1. RuBr₂ (P3̄m1): hybrid DFT (HSE06) calculated E_gap 2.44 eV
2. RbGdO₂ (R3̄m): DFT (r2SCAN) calculated E_gap 3.84 eV
3. KCuHfS₃ (Cmcm): DFT (r2SCAN) calculated E_gap 0.98 eV; vs measured: optical gap = 1.7 eV (roughly, at an unstated temperature, by diffuse reflectance, on a powder)
4. CsHf2Te3Se (P21/m): r²SCAN+rVV10 calculated E_gap 0.00 eV
5. BN₂S₂OF₇ (P2₁/m): hybrid DFT (HSE06) calculated E_gap 7.52 eV
6. SiI₂ (Pnma): hybrid DFT (HSE06) calculated E_gap 1.75 eV
7. FeAlCrO₄ (P4₁22): DFT (r2SCAN) calculated E_gap 0.93 eV
8. Ba4PoS3 (C2/m): hybrid DFT (HSE06) calculated E_gap 2.19 eV
9. La₇RhTi₇NbSb₈O₄₈ (P3): hybrid DFT (HSE06) calculated E_gap 3.03 eV
10. CsIr₄Ga₂Ge₂ (I4/mmm): r²SCAN+rVV10 calculated E_gap 0.00 eV
11. Pb₂Bi₂O₄Te (I4/mmm): hybrid DFT (HSE06) calculated E_gap 0.37 eV
12. Cd₂SbBr₂ (P2₁/c): DD-RSH-CAM with spin-orbit coupling calculated E_gap 1.92 eV
13. BiCuF₈ (P1̄), ISPIN = 1: HSE06+D3 calculated E_gap 3.08 eV
14. BaSiBO4F (Cc): hybrid DFT (HSE06) calculated E_gap 7.61 eV
15. In₄SbP₃ (P4̄3m): r²SCAN+rVV10 calculated E_gap 0.34 eV
16. RbHf₄Cl₅ (P2/c): r²SCAN+rVV10 calculated E_gap 0.00 eV
17. Mg5PtV12O36 (P-1): DD-r²SCANH with spin-orbit coupling calculated E_gap 2.28 eV
18. Rb₂KRh₂I₉ (P3̄m1): hybrid DFT (HSE06) calculated E_gap 1.63 eV
19. CrMnFeAl3Si3 (C2/m): hybrid DFT (HSE06) calculated E_gap 1.46 eV
20. Ru₄SeS₇ (R3̄): hybrid DFT (HSE06) calculated E_gap 1.60 eV
21. NaO₂ (Pnnm): DFT (r2SCAN) calculated E_gap 0.80 eV
22. Ga₂SiO₅ (C2/m): hybrid DFT (HSE06) calculated E_gap 4.64 eV
23. Rb3ScAs2 (Ibam), start: r²SCAN: GW (G₀W₀@r²SCAN) calculated E_gap 1.60 eV
24. Cs₂ZnO₂ (I4/mmm): hybrid DFT (HSE06) calculated E_gap 3.48 eV
25. Cu₃MgGaSnO₆ (C2): hybrid DFT (HSE06) calculated E_gap 2.32 eV
26. NaLiO (P6₃/mmc): hybrid DFT (HSE06) calculated E_gap 4.83 eV
27. Cu2ZnSnTe3Se (Cm): hybrid DFT (HSE06) calculated E_gap 0.40 eV
28. CaAcGe3 (Cmcm): DFT (r2SCAN) calculated E_gap 0.00 eV
29. NaZn2AlO4 (Pmn21): DFT (r2SCAN) calculated E_gap 2.86 eV
30. Ga₂S₃ (P6₃cm): DD-r²SCANH with spin-orbit coupling calculated E_gap 4.53 eV; vs measured: Ga2S3 (Cc): band gap = 3.2 eV
31. low-temperature tetragonal La₂NiO₄: hybrid DFT (HSE06) calculated E_gap 3.59 eV; vs measured: La2NiO4 (K2NiF4 type): band gap = 4.0 eV (stoichiometric, insulating)
32. Ba₈PdTa₁₆O₂₄(PO₃)(PO₄)₁₅ (R3): hybrid DFT (HSE06) calculated E_gap 2.53 eV